monoclinic Ta4As3 (No. 12), (1 0 1) facet
functional: r2SCAN+rVV10
surface energy per unit area: 0.88 J/m^2

trigonal Na5Sr6Mg7 (No. 164)
functional: r2SCAN, quasi-harmonic to first order
direction-averaged linear expansion coefficient αL(300 K) computed with the r2SCAN functional: 27.3 ppm/°C
r2SCAN Grüneisen parameter γ at 300 K: 1.21
constant-volume thermal pressure coefficient at 300 K from the r2SCAN functional: 1.39 MPa/K

orthorhombic Li2TiS3 (No. 70)
functional: r²SCAN
remark: without LO-TO splitting
ω_max(Γ): 387 cm-1

orthorhombic NiGeO3 (No. 62)
functional: r2SCAN+U
volume: 10.7 Å^3/atom

monoclinic In3SbTe3 (No. 8), temperature: 600, bands: hse06, carriers: holes, doping: 19
functional: strained cells' stresses (r2SCAN+rVV10)
longitudinal modulus used as AMSET input: 47 GPa

rhombohedral Ca3GeTe4 (No. 166)
functional: r²SCAN
incompressibility: 42 GPa

tetragonal Li2HfTiIr2GeSi (No. 115)
functional: r²SCAN
magnetization M: 0.00 μB/atom

tetragonal BaLa2CoS5 (No. 140)
functional: r²SCAN
magnetization M: 0.00 μB/atom

Ge2TeSe2 (P4/nmm)
functional: r2SCAN, for the best-conducting or the mean polarisation
remark: above a zero of ε1 at 0.99 eV that is too damped to count
energy of the lowest-lying plasmon mode for the most conducting or the mean polarization: 6.86 eV

ScSe (P63/mmc)
functional: r²SCAN
formation energy from the elements: -1.84 eV atom⁻¹

rhombohedral La7Mo7O30 (No. 148), temperature: 300
functional: r2SCAN+U
4-phonon to total scattering rate ratio τ_4ph⁻¹/τ_tot⁻¹ for heat-carrying modes (phonon BTE, r2SCAN+U, 300 K): 3.5 %
Λ50 (r2SCAN+U phonon BTE, 300 K): 26.1 nm

CaSnO3 (Cmcm), temperature: 300
functional: Boltzmann equation in r2SCAN
average κL at 300 K (BTE, r2SCAN): 12.53 W/m·K
smallest eigenvalue of the κL tensor at 300 K (r2SCAN-BTE): 7.52 W/m·K
lattice thermal conductivity anisotropy ratio κ_max/κ_min at 300 K (BTE, r2SCAN): 2.49
average phonon broadening relative to mode frequency at 300 K from the BTE with the r2SCAN functional: 1.50 %
Wigner coherence term as a fraction of the total lattice thermal conductivity at 300 K (r2SCAN, Boltzmann transport): 2.76 %
measured: CaSnO3 (Pnma): thermal conductivity = 0.0302 W/(cm K) (ceramic, 317.9 K, sample density 5.08 g/cm3, water absorption 0.57%, longitudinal heat flow)

MgAl2SiP4 (I-42m), temperature: 300
functional: HSE06
BTE-calculated κ_latt in the direction of easiest heat flow at 300 K (DFT-HSE06): 43.68 W/m·K
orientation-averaged phonon thermal conductivity at 300 K excluding phonon-isotope scattering (BTE with the HSE06 hybrid functional): 44.32 W/m·K
fraction of the scattering of heat-carrying phonons arising from four-phonon (4ph) processes in an HSE06 Boltzmann transport calculation at 300 K: 6.8 %
Λ50 at 300 K (phonon BTE, HSE06): 231.5 nm
lattice thermal conductivity κa at 300 K (Boltzmann transport, HSE06 hybrid functional): 43.68 W/m·K
lattice contribution to the thermal conductivity along b at 300 K (Boltzmann transport, HSE06 hybrid functional): 43.68 W/m·K

monoclinic BaTeF6 (No. 4)
functional: r2SCAN+rVV10
volume: 14.9 Å^3/atom
measured: BaTeF6 (Fdd2): volume = 16.11 Å³/atom (diffraction)

NiGa2 (Fm-3m)
functional: PBEsol
crystal density: 7.44 g cm⁻³
energy above the lowest-energy combination of other phases: 53 meV atom⁻¹
Fermi-level density of states: 0.41 per eV per atom

rhombohedral PbGe2Te4 (No. 166)
functional: r²SCAN
RMS Fermi velocity vF,rms: 5.78 10⁵ m/s
ωp,a: 4.31 eV
ωp (E ∥ b): 4.31 eV
Drude plasma frequency for E ∥ c: 4.42 eV